DFT results

Formula, Symmetry, System, Theory, Remark, Result, experiment
Nb4MnC2S4, P2/m, -, WC, -, density of states within about 0.4 eV of the Fermi level 0.452 states/eV per atom; spin polarisation near the Fermi level -10.18 %; largest spin moment on one atom 1.793 μB, -
Ni3B, Pnma, -, PBEsol, -, density of states within about 0.4 eV of the Fermi level 0.896 states/eV per atom, -
EuYRu4Al6, P6/mmm, sheared by +2.25% between the [1-100] and [0001] axes, PBEsol, -, density of states within about 0.4 eV of the Fermi level 1.073 states/eV per atom; spin polarisation near the Fermi level 25.60 %; largest spin moment on one atom 6.423 μB; energy relative to the unstrained cell 1.906 meV/atom; shear stress 1.597 GPa, -
VTaGe4, Pmc21, "+2% uniaxial deformation along [001], cell otherwise fixed", PBE, -, density of states within about 0.4 eV of the Fermi level 0.582 states/eV per atom, -
C14 TiCr2, P63/mmc, -, SCAN, -, density of states within about 0.4 eV of the Fermi level 0.715 states/eV per atom, -
TaTiN2, P-6, -, LDA, -, density of states within about 0.4 eV of the Fermi level 0.356 states/eV per atom, -
Sn3MoSe8, Pmm2, -, LAK, doubtful, density of states within about 0.4 eV of the Fermi level 0.274 states/eV per atom, -
Ba4Bi3, I-43d, fixed Sr4Bi3 cell, PBEsol, "doubtful: the average over energy may be far from the value at the Fermi level itself, and can even change the other way", density of states within about 0.4 eV of the Fermi level 0.561 states/eV per atom, -
CoAl, R-3m, no spin, r2SCAN, -, density of states within about 0.4 eV of the Fermi level 0.950 states/eV per atom; energy relative to the ferromagnetic start 136.8 meV per Co atom, -
VW4Ge3Si7, Cm, ε_biax = -1.2% in the (100) plane, PBEsol, -, "density of states within about 0.4 eV of the Fermi level 0.241 states/eV per atom; energy relative to the unstrained cell 6.687 meV/atom; mean in-plane stress, positive in tension -6.704 GPa", -
Hf5SnN6, C2/m, +2.4% biaxial strain in the (010) plane, vdW-DF-cx, -, density of states within about 0.4 eV of the Fermi level 0.283 states/eV per atom, -
VTa5C6, P-3m1, -, PBE, -, density of states within about 0.4 eV of the Fermi level 0.356 states/eV per atom, -
ordered Ta0.5Nb0.5O2, Pmmm, uniaxial [010] strain of -1.2%, vdW-DF-C09, -, density of states within about 0.4 eV of the Fermi level 0.433 states/eV per atom, -
HfZrTi4N6, P3m1, -, RPBE, -, density of states within about 0.4 eV of the Fermi level 0.390 states/eV per atom, -
WNb2ReS8, Pmm2, -, LDA, -, density of states within about 0.4 eV of the Fermi level 0.272 states/eV per atom, -
TiRu3O8, P2/m, ε_biax = -3% in the (001) plane, PBEsol, -, "density of states within about 0.4 eV of the Fermi level 0.660 states/eV per atom; energy relative to the unstrained cell 16.23 meV/atom; mean in-plane stress, positive in tension -7.595 GPa", -
CuMnSb, I-4m2, uniaxial [001] strain of +1%, PBEsol, -, "density of states within about 0.4 eV of the Fermi level 0.403 states/eV per atom; largest spin moment on one atom 3.840 μB; energy relative to the unstrained cell 0.381 meV/atom; uniaxial stress, positive in tension 0.655 GPa", "unstrained CuMnSb (F-43m): ordered moment 3.8 μB (single crystal, for Mn, single-crystal neutron diffraction at low temperature)"
Zr3TaTi4Si8, Pmm2, -, revPBE, -, density of states within about 0.4 eV of the Fermi level 0.581 states/eV per atom, -
Pt3Ni5Ge2Si2, P3m1, -, r2SCAN, -, density of states within about 0.4 eV of the Fermi level 0.386 states/eV per atom, -
CoNiSi4, C2/m, "+3% uniaxial deformation along [001], cell otherwise fixed", PBEsol, -, density of states within about 0.4 eV of the Fermi level 0.213 states/eV per atom, -
FePtNi2, P2/m, +2.25% biaxial strain in the (010) plane, WC, -, density of states within about 0.4 eV of the Fermi level 0.944 states/eV per atom; spin polarisation near the Fermi level -48.88 %; largest spin moment on one atom 2.983 μB, -
VCo2NiSi2, Pmn21, at 4 GPa, PBE, -, density of states within about 0.4 eV of the Fermi level 0.969 states/eV per atom, -
PbC3O8, Cmmm, -, PBE, -, density of states within about 0.4 eV of the Fermi level 0.477 states/eV per atom, -
Nb3WO8, Cmmm, at 12 GPa, optB88-vdW, -, density of states within about 0.4 eV of the Fermi level 0.434 states/eV per atom, -